Computed values

## RbNiScF6 (Imma)
r2SCAN+U results
formation energy from the elements: -3.4 eV per atom

## niobium pentafluoride (Pnma)
r2SCAN+rVV10 results
formation energy from the elements: -3.3 eV per atom
measured: NbF5 (C2/m): formation enthalpy -3.12 eV/atom (298 K)

## KTlAgBr5 (C2/c)
r2SCAN+rVV10 results
formation energy from the elements: -0.9 eV per atom

## PdIn (Cmcm)
r²SCAN results
formation energy from the elements: -0.5 eV per atom
measured: PdIn (Pm-3m): formation enthalpy -122.8 kJ/mol, or -0.6364 eV/atom (powder, 320 K, liquid-tin solution calorimetry)

## RuRh2Ga4 (I4/mmm)
r²SCAN results
formation energy from the elements: -0.6 eV per atom

## SrPd2Si2 (Fddd)
r²SCAN results
formation energy from the elements: -0.7 eV per atom

## Cu2In3Ga9 (Immm)
r²SCAN results
formation energy from the elements: 0.1 eV per atom

## Sc5Hf2Zr5 (P-1)
r²SCAN results
formation energy from the elements: 0.0 eV per atom

## MnNi5Pt6 (Cmmm)
r²SCAN results
formation energy from the elements: -0.2 eV per atom

## Ca3Pd2Zn4 (C2/m)
r²SCAN results
formation energy from the elements: -0.5 eV per atom

## BaSr3Co4O12 (P1)
r2SCAN+U results
formation energy from the elements: -1.9 eV per atom

## Pd4Pt4Ga (I4/mmm)
r²SCAN results
formation energy from the elements: -0.2 eV per atom